First-principles data

Q: What does DFT-r2SCAN give for MgSiN2 [R-3m, #166]?
A: The bulk modulus B is 245 GPa.
When MgSiN2 (Pna21) is measured, the bulk modulus is 184 GPa (powder).

Q: What does DFT-r2SCAN give for Ti2Fe3Si [P6_3/mmc, #194]?
A: The bulk modulus B is 162 GPa.

Task: estimate the DFT-PBEsol result for Ti2VCN2 [Immm, #71].
Answer: bulk modulus B 304 GPa

Task: estimate the DFT-PBEsol result for ThTe2 [P-62m, #189].
Answer: bulk modulus B 72 GPa

Task: estimate the DFT-r2SCAN result for CrTe [F-43m].
Answer: bulk modulus B 47 GPa
When CrTe (P63/mmc) is measured, the bulk modulus is 45.2 GPa.

Q: What does DFT-r2SCAN give for FeCoPd4Be6 [P4/mmm, #123]?
A: The bulk modulus B is 176 GPa.

Q: What does DFT-r2SCAN give for Co2Pd [P-3m1]?
A: The bulk modulus B is 205 GPa.

Task: estimate the DFT-r2SCAN result for Ta2MnIr3GaGe2 [P3m1, #156].
Answer: bulk modulus B 181 GPa

Q: What does r2SCAN+rVV10 give for BiNiO2F [Cc, #9]?
A: The bulk modulus B is 99 GPa.

Task: estimate the DFT-r2SCAN result for Cu7Fe10TcO24 [C2/m, #12].
Answer: bulk modulus B 173 GPa

Task: estimate the DFT-r2SCAN result for Sc2Zr4Be6Si3B3 [P-62m, #189].
Answer: bulk modulus B 143 GPa

Q: What does r2SCAN+rVV10 give for Sn3Sb2Se3 [Pm-3m, #221]?
A: The bulk modulus B is 59 GPa.

Q: What does DFT-r2SCAN give for ThAg2P2 [P-3m1]?
A: The bulk modulus B is 97 GPa.

Task: estimate the DFT-r2SCAN result for GaMoO4 [C2/m, #12].
Answer: bulk modulus B 243 GPa

Q: What does DFT-r2SCAN give for La2CuGaAl6 [P4mm, #99]?
A: The bulk modulus B is 81 GPa.

Task: estimate the DFT-r2SCAN result for CaCN2 [R-3m, #166].
Answer: bulk modulus B 75 GPa